Calculated properties

compound, space group, system, functional, remark, ε(0), experiment
ScGaAlN3, "I4mm, no. 107", -, PBEsol, doubtful, 64, -
CsRbLi4As2, Pmm2, -, PBEsol, doubtful, 13, -
post-perovskite magnesium metagermanate, "Cmcm, no. 63", -2% equibiaxial strain in (010), r2SCAN, -, 16, "unstrained MgGeO3 (Pbca): static permittivity = 6.8 (polycrystal, microwave dielectric measurement)"
Sr3SeTe2, "P-3m1, no. 164", -, PBEsol, -, 12, -
CO2, Cc, -, PBEsol, -, 7, "CO2 (Pa-3): static permittivity = 2.12 (polycrystal, 96% dense, time-domain reflectometry)"
CsNa2LaBr6, "R3, no. 146", -, PBEsol, -, 7, -
Zn2SbN3, Cmc21, on the lattice of Zn2PN3, PBEsol, doubtful, 11, -
Cs2N3I, "P4/mbm, no. 127", -, r2SCAN, -, 6, -
bismuth fluoride, "Cmcm, no. 63", -, PBEsol, -, 57, -
Mg2Zn2S3Se, "Pm, no. 6", under uniaxial strain of +1.6% in the [010] direction, r2SCAN, -, 8, -
GaAsS4, I-4, -, PBEsol, -, 10, -
rhombohedral LAO, -, -3% equibiaxial strain in (0001), r2SCAN, -, 25, "unstrained LaAlO3 (rhombohedral perovskite, R-3c): static permittivity = 23 (298 K)"
Rb3HCl2, "P-3m1, no. 164", -, r2SCAN, -, 6, -
BeCd2STe2, "Cm, no. 8", -, PBEsol, doubtful, 11, -
Li2CaI4, C2/m, -, r2SCAN, -, 6, -
KInCl3, "R3, no. 146", -1% equibiaxial strain in (0001), r2SCAN, -, 9, -